Calculated properties

Crystal  Symmetry  Case  observed  Method  Remark  Result
rhombohedral AlCu (112̄0)  R3̄m  9.6-Å-thick slab  bulk AlCu (C2/m): band gap 0 eV (metallic, no gap)  PBE  -  theoretical E_g 0.0 eV
MgZnO2  P3m1  under +1.5% of biaxial strain in the (0001) plane  MgZnO2 (alloy, P63mc): band gap 4.5 eV (film)  LDA  -  theoretical maximum gap around the Fermi energy 1.812 eV; theoretical occupied-unoccupied gap 1.812 eV
monoclinic CsGeBr₂Cl  Cm  -  -  SCAN  doubtful: it includes the strain energy of another functional's geometry  heat of formation -1.4 eV per atom
rhombohedral ScZnInO₄  R3m  neutral point defect V_Sc, 28 atoms per supercell  -  HSE06  -  theoretical maximum gap around the Fermi energy 2.285 eV; theoretical occupied-unoccupied gap 0.137 eV; total spin moment per cell 3 μ_B; maximum atom-resolved spin moment 0.360 μ_B
RuFe  -  (110) film, about 8 Å thick  -  LDA  -  work function φ 4.8 eV
wurtzite indium monoarsenide (101̄0)  P6₃mc  3.8-Å-thick slab  InAs (F-43m): surface energy 0.43 J/m² (single crystal, (110) face, indentation)  LDA  doubtful: it includes the strain energy of another functional's geometry  surface energy per unit area 0.5 J/m²
orthorhombic SnSi₅ (010)  Imm2  d_slab = 11.9 Å, hydrogen termination  -  HSE06@PBE  -  ionization energy 4.6 eV
KNa2AuO2  Pnnm  -  volume 18.71 Å³/atom (diffraction)  MACE-MPA-0 (machine-learned potential)  -  cell volume per atom 19 Å^3/atom
orthorhombic CoNiSi₂ (010)  Pmn2₁  10.3-Å-thick slab  -  RPBE  -  work function φ 4.7 eV
rutile titanium(IV) oxide (110)  -  12.9-Å-thick slab  TiO2 (rutile, P42/mnm): electron affinity 3.9 eV (approximate)  RPBE  -  EA 5.0 eV
hexagonal TiSiC₂  P6₃mc  neutral point defect V_C (next to 3 Si and 1 Ti), 32-atom supercell, referenced to the pure elements  -  revPBE  doubtful: it includes the strain energy of another functional's geometry  formation energy 2.1 eV
monoclinic cesium trichlorochromate(II)  C2/m  -  CsCrCl3 (phase not stated): ordered moment 3.2 μB (for Cr, neutron diffraction)  r²SCAN  not the ground state  maximum atom-resolved spin moment 3.405 μ_B
hexagonal KSrCO₃F (112̄0)  P6̄m2  13.1-Å-thick slab  bulk KSrCO3F (P-6m2): optical gap 6.36 eV (single crystal, UV transmission cut-off wavelength)  PBEsol  -  theoretical direct gap E_g,dir 3.744 eV
Ag4SO  P-43m  -  -  r²SCAN+D3(BJ)-ATM  -  max. Γ phonon freq. (computed cell) 521.3 cm-1; mixing energy relative to Ag₂O and Ag₂S in the Pn3̄m structure -16.00 meV per atom
rock-salt VC  Fm-3m  -  -  PBEsol  -  N(E) within ~0.2 eV of E_F 0.567 states/eV per atom; average Fermi velocity 4.647 10⁵ m/s
NiAs-type NiTe  P63/mmc  (11-20) surface, 6.0 Å film  -  PBEsol  -  average distance from each atom to its closest neighbor 2.506 Å; film thickness t from the outermost nuclear positions 4.033 Å; minimum nearest-neighbour distance 2.480 Å
δ′-dititanium nitride (001)  -  11.0-Å-thick slab  -  PBE  doubtful: it includes the strain energy of another functional's geometry  surface energy per unit area 1.9 J/m²
tetragonal LiCoAs  P4/nmm  neutral point defect V_Co, 24-atom supercell, referenced to the pure elements  -  WC  doubtful: it includes the strain energy of another functional's geometry  formation energy 0.9 eV
orthorhombic Ti₂ZnSn (110)  Pmmm  11.8-Å-thick slab  -  r²SCAN  -  surface energy per unit area 1.3 J/m²
cubic europium hexaboride (110)  Pm3̄m  5.8-Å-thick slab  -  PBEsol  -  magnetization M 1.0 μ_B/atom
TiVO4  Cmmm  -  -  PBEsol  -  heat of formation -2.8 eV per atom
orthorhombic Cs₂SnGeBrCl₅  Pmmm  -  -  PBEsol  doubtful: the gap is so narrow that the bands may be inverted  harmonic mean of the directional hole effective masses 0.047 m0
tetragonal HfSnO₄ (101)  I4₁/amd  9.7-Å-thick slab  -  r²SCAN  -  theoretical E_g 2.6 eV
monoclinic InGaO₃  C2/m  point defect Zn_Ga, sublattice concentration 1/6  undoped InGaO3 (β-Ga2O3 type, C2/m): band gap 3.3 eV (approximate)  PBE  -  theoretical maximum gap around the Fermi energy 1.348 eV; theoretical occupied-unoccupied gap 0.000 eV